{"compound": "IrCo3", "space_group": "Pm-3m", "system": "on the lattice of IrPd3", "method": "rMS-RPBEl", "remark": "doubtful", "density of states within about 0.2 eV of the Fermi energy [states/eV per atom]": 1.024}
{"compound": "Ag3Ru4", "space_group": "R-3m", "system": "under biaxial strain of -2% in the (0001) plane", "method": "TM", "density of states within about 0.2 eV of the Fermi energy [states/eV per atom]": 0.983}
{"compound": "RuB", "space_group": "P-6m2", "system": "under uniaxial strain of -0.8% in the [11-20] direction", "method": "OFR2", "density of states within about 0.2 eV of the Fermi energy [states/eV per atom]": 0.269, "average Fermi velocity [10⁵ m/s]": 6.740, "strain energy [meV per atom]": 0.998, "uniaxial stress σ (positive in tension) [GPa]": -3.890}
{"compound": "Nb3Ru4Ni", "space_group": "I4/mmm", "method": "r²SCAN", "density of states within about 0.2 eV of the Fermi energy [states/eV per atom]": 0.766, "DOS spin polarization near EF [%]": -70.47, "maximum site-projected spin moment [Bohr magnetons]": 0.443}
{"compound": "Zr4Pt2NiPd", "space_group": "Pm", "system": "+1.6% biaxial strain in the (001) plane", "method": "rev-vdW-DF2", "density of states within about 0.2 eV of the Fermi energy [states/eV per atom]": 0.811}
{"compound": "TiV2CrC4", "space_group": "R3m", "system": "under biaxial strain of -0.75% in the (0001) plane", "method": "r²SCAN", "density of states within about 0.2 eV of the Fermi energy [states/eV per atom]": 0.461, "strain energy [meV per atom]": 2.074, "average in-plane stress (σxx + σyy)/2 (tensile > 0) [GPa]": -5.050}
{"compound": "Au2Ag2Ga", "space_group": "C2/c", "method": "TASK", "density of states within about 0.2 eV of the Fermi energy [states/eV per atom]": 0.289}
{"compound": "Mo3Rh2Cu3", "space_group": "R32", "method": "MS1", "density of states within about 0.2 eV of the Fermi energy [states/eV per atom]": 0.751}
{"compound": "AgCu2Al3", "space_group": "P-3m1", "method": "HSE", "density of states within about 0.2 eV of the Fermi energy [states/eV per atom]": 0.272}
{"compound": "EuMg2AgSi", "space_group": "I4mm", "method": "optPBE-vdW", "density of states within about 0.2 eV of the Fermi energy [states/eV per atom]": 1.696, "DOS spin polarization near EF [%]": 76.23, "maximum site-projected spin moment [Bohr magnetons]": 6.551}
{"compound": "Ir7Ni2", "space_group": "P-31m", "system": "in the Co7Ni2 lattice", "method": "r²SCAN", "density of states within about 0.2 eV of the Fermi energy [states/eV per atom]": 0.793, "Hill shear modulus [GPa]": 395.2, "modulus of elasticity (Hill average) [GPa]": 1042, "elastic tensor component C11 [GPa]": 1648, "elastic tensor component C12 [GPa]": 733.8, "elastic tensor component C13 [GPa]": 572.0}
{"compound": "CrRu3", "space_group": "Pmmn", "method": "r²SCAN", "density of states within about 0.2 eV of the Fermi energy [states/eV per atom]": 0.969, "Hill shear modulus [GPa]": 170.2, "modulus of elasticity (Hill average) [GPa]": 433.5, "Poisson's ratio (Voigt–Reuss–Hill average)": 0.274, "longitudinal sound speed in the polycrystalline material [km s⁻¹]": 6.947, "transverse wave speed cT in a polycrystalline solid [km s⁻¹]": 3.878}
{"compound": "CoNiAl2", "space_group": "I4/mmm", "method": "GGA-PBEsol", "density of states within about 0.2 eV of the Fermi energy [states/eV per atom]": 0.691}
{"compound": "Au5Al3", "space_group": "Cmmm", "method": "r2SCAN+SOC", "density of states within about 0.2 eV of the Fermi energy [states/eV per atom]": 0.212}
{"compound": "Ta4RuFe3", "space_group": "P4/mmm", "method": "r²SCAN", "density of states within about 0.2 eV of the Fermi energy [states/eV per atom]": 0.586, "DOS spin polarization near EF [%]": 52.83, "Hill shear modulus [GPa]": 80.50, "modulus of elasticity (Hill average) [GPa]": 215.9, "elastic tensor component C11 [GPa]": 332.5, "elastic tensor component C12 [GPa]": 172.4}
{"compound": "TiVAl", "space_group": "I4mm", "system": "in the CoVAl lattice", "method": "r²SCAN", "density of states within about 0.2 eV of the Fermi energy [states/eV per atom]": 1.000, "average Fermi velocity [10⁵ m/s]": 2.304, "DOS spin polarization near EF [%]": 46.84, "maximum site-projected spin moment [Bohr magnetons]": 0.603}
{"compound": "Hg3SnSe2Te2", "space_group": "P4/mmm", "method": "LDA (VWN)", "density of states within about 0.2 eV of the Fermi energy [states/eV per atom]": 0.434}
{"compound": "Sc4Bi3S", "space_group": "Cmmm", "method": "r²SCAN", "density of states within about 0.2 eV of the Fermi energy [states/eV per atom]": 0.392}
{"compound": "ordered In0.75Al0.25P", "space_group": "R-3m", "system": "under uniaxial strain of -1.5% in the [0001] direction", "method": "GGA-PBEsol", "density of states within about 0.2 eV of the Fermi energy [states/eV per atom]": 0.463, "strain energy [meV per atom]": 1.228, "uniaxial stress σ (positive in tension) [GPa]": -1.241}
{"compound": "Ca4AgAu2Bi", "space_group": "R-3m", "method": "GGA-PBEsol", "density of states within about 0.2 eV of the Fermi energy [states/eV per atom]": 0.516}
{"compound": "Hf3Ga2", "space_group": "P4/mbm", "system": "under biaxial strain of +2% in the (001) plane", "method": "r2SCAN+SOC", "density of states within about 0.2 eV of the Fermi energy [states/eV per atom]": 0.934, "average in-plane stress (σxx + σyy)/2 (tensile > 0) [GPa]": 1.203}
{"compound": "V3Ru4Zn", "space_group": "R-3m", "method": "GGA-PBEsol", "density of states within about 0.2 eV of the Fermi energy [states/eV per atom]": 0.590, "Hill shear modulus [GPa]": 115.8, "modulus of elasticity (Hill average) [GPa]": 303.3, "elastic tensor component C11 [GPa]": 421.2, "elastic tensor component C12 [GPa]": 187.2, "elastic tensor component C13 [GPa]": 187.8}
{"compound": "FePt2Ni", "space_group": "I4/mmm", "method": "BLYP", "density of states within about 0.2 eV of the Fermi energy [states/eV per atom]": 1.022, "average Fermi velocity [10⁵ m/s]": 2.925, "DOS spin polarization near EF [%]": -54.78, "maximum site-projected spin moment [Bohr magnetons]": 3.196}
{"compound": "hcp Co", "space_group": "P63/mmc", "method": "r2SCAN+SOC", "density of states within about 0.2 eV of the Fermi energy [states/eV per atom]": 0.788, "maximum site-projected spin moment [Bohr magnetons]": 1.784, "largest absolute orbital contribution to an atom's magnetic moment [Bohr magnetons]": 0.083, "structural energy difference relative to the Pm-3n form [meV per atom]": -59.72, "experiment": "ordered moment 1.71 μB (powder, for Co)"}
{"compound": "Lu3ScGe4", "space_group": "Cm", "method": "r²SCAN", "density of states within about 0.2 eV of the Fermi energy [states/eV per atom]": 0.414}
{"compound": "MoNiCuAl", "space_group": "P4mm", "method": "GGA-PBEsol", "density of states within about 0.2 eV of the Fermi energy [states/eV per atom]": 0.517, "average Fermi velocity [10⁵ m/s]": 4.555}
{"compound": "Ti3Pd5", "space_group": "P4/mmm", "system": "at 5 GPa", "method": "HSE", "density of states within about 0.2 eV of the Fermi energy [states/eV per atom]": 0.455}
{"compound": "AgCuCoSn", "space_group": "Pmmm", "system": "shear strain of +4.5% between the [010] and [100] directions", "method": "LAK", "density of states within about 0.2 eV of the Fermi energy [states/eV per atom]": 0.699, "average Fermi velocity [10⁵ m/s]": 3.427, "strain energy [meV per atom]": 8.088, "σ_shear [GPa]": 3.529}
{"compound": "ordered VSi0.5Ge0.5", "space_group": "Pmmm", "method": "r²SCAN", "density of states within about 0.2 eV of the Fermi energy [states/eV per atom]": 0.673, "average Fermi velocity [10⁵ m/s]": 4.465}
{"compound": "Ti8Ge", "space_group": "I4/mmm", "system": "under uniaxial strain of +2% in the [110] direction", "method": "BLYP", "density of states within about 0.2 eV of the Fermi energy [states/eV per atom]": 1.262}
{"compound": "Ni3S", "space_group": "C2/m", "system": "shear strain of +1.8% between the [010] and [100] directions", "method": "r²SCAN", "density of states within about 0.2 eV of the Fermi energy [states/eV per atom]": 0.925, "strain energy [meV per atom]": 0.645, "σ_shear [GPa]": 0.979}
{"compound": "Hf5Al2N3", "space_group": "R-3m", "system": "+1% uniaxial strain along [11-20]", "method": "GGA-PBEsol", "density of states within about 0.2 eV of the Fermi energy [states/eV per atom]": 0.344, "strain energy [meV per atom]": 1.334, "uniaxial stress σ (positive in tension) [GPa]": 2.951}